Simulation summary

PBE+D3(BJ) run on trigonal Sn4GeS5Se5 (space group P3m1), -1.5% equibiaxial strain in (0001) finished: calculated electronic band gap = 0.00 eV
B3LYP run on monoclinic ordered Sn0.5Ge0.5O2 (space group P2/c), biaxially strained by -3.6% in the (100) plane, cell otherwise fixed finished: calculated electronic band gap = 4.78 eV
r2SCANh run on rhombohedral NaGaO2 (sodium gallium oxide) (space group R-3m) finished: calculated electronic band gap = 4.80 eV
mBJ run on monoclinic ordered Ge0.5625Si0.4375 (space group Pm) finished: calculated electronic band gap = 0.89 eV
PBE+D2 run on rhombohedral Co2Te3 (cobalt telluride) (space group R-3) finished: calculated electronic band gap = 0.00 eV
SCAN run on 2H-CuAlO2 (space group P63/mmc) finished: calculated electronic band gap = 2.26 eV
GW (G₀W₀@LDA) run on cubic SnI4 (tin iodide) (space group P-43m) finished: calculated electronic band gap = 2.23 eV; vs experiment: SnI4 (Pa-3): optical gap = 2.6 eV (film, UV-vis absorption)
DFT-PBEsol run on tetragonal ScGaAl2N4 (scandium gallium aluminum nitride) (space group P-42m), applied [001]–[100] shear of +0.75% finished: calculated electronic band gap = 2.95 eV
DFT-PBE run on rhombohedral NaBiS2 (sodium bismuth sulfide) (space group R-3m), under uniaxial strain of +3% in the [11-20] direction finished: calculated electronic band gap = 1.26 eV; vs experiment: NaBiS2 (alloy, Fm-3m): band gap = 1.4 eV (nanostructure, optical absorption)
DFT-PBEsol run on manganite (HMnO2), P = 8 GPa finished: calculated electronic band gap = 0.29 eV
DFT-PBEsol run on NbSeI2, ultrathin sheet (remark: doubtful) finished: calculated electronic band gap = 0.62 eV
WC run on rhombohedral ordered In0.5Al1.5O3 (space group R3) finished: calculated electronic band gap = 3.64 eV
DFT-HSE06 run on Sc2AlN3 (space group Immm), +1% biaxial strain in the (001) plane finished: calculated electronic band gap = 1.63 eV
DFT (LDA) run on Hf2SSe3 (space group P3m1) (remark: doubtful: the gap is so narrow that the bands may be crossed or inverted) finished: calculated electronic band gap = 0.06 eV; vs experiment: Hf2SSe3 (alloy, P-3m1): band gap = 1.35 eV (300 K, optical absorption edge)
DFT (LDA) run on orthorhombic SiPBr (space group Ima2), under uniaxial strain of +3% in the [001] direction, other dimensions fixed finished: calculated electronic band gap = 0.94 eV
DFT-PBEsol run on AuSbMo2O8 (space group P2) finished: calculated electronic band gap = 0.71 eV
HSE06@PBE run on In2AlP2Sb (space group I-4m2), +1.5% biaxial strain in the (001) plane finished: calculated electronic band gap = 0.87 eV
HSE03 run on In3Ga2P5 (space group I-4m2), -1.2% uniaxial strain along [100] finished: calculated electronic band gap = 1.35 eV
HSE03 run on orthorhombic ordered Sc0.75Al0.25N (space group Pmmm), +0.75% equibiaxial strain in (100) finished: calculated electronic band gap = 1.17 eV
DFT-PBEsol run on tetragonal SnZr2CGe2 (space group I-4m2), biaxially strained by -4.5% in the (001) plane, cell otherwise fixed finished: calculated electronic band gap = 0.00 eV
DFT-PBEsol run on tetragonal Cs3TiF7 (cesium titanium fluoride) (space group P4/mbm) finished: calculated electronic band gap = 3.12 eV
GW (G₀W₀@PBE) run on tetragonal ordered In0.5Al0.5N (space group P-4m2), with the lattice vectors of GaAlN2 finished: calculated electronic band gap = 2.97 eV; vs experiment: In0.5Al0.5N (alloy, wurtzite, P63mc): optical gap = 2.56 eV (film, sputtered on sapphire, degenerate n-type 10^20-10^21 cm-3, Burstein-Moss shifted)
DFT-PBE run on TiCuAl2 (space group P4/mmm), on the lattice of CoCuAl2 finished: calculated electronic band gap = 0.00 eV
WC run on anti-CdCl2-type Cs2O, biaxially strained by +2% in the (0001) plane, cell otherwise fixed finished: calculated electronic band gap = 0.77 eV; vs experiment: unstrained Cs2O (R-3m): band gap = 2.0 eV (approximate)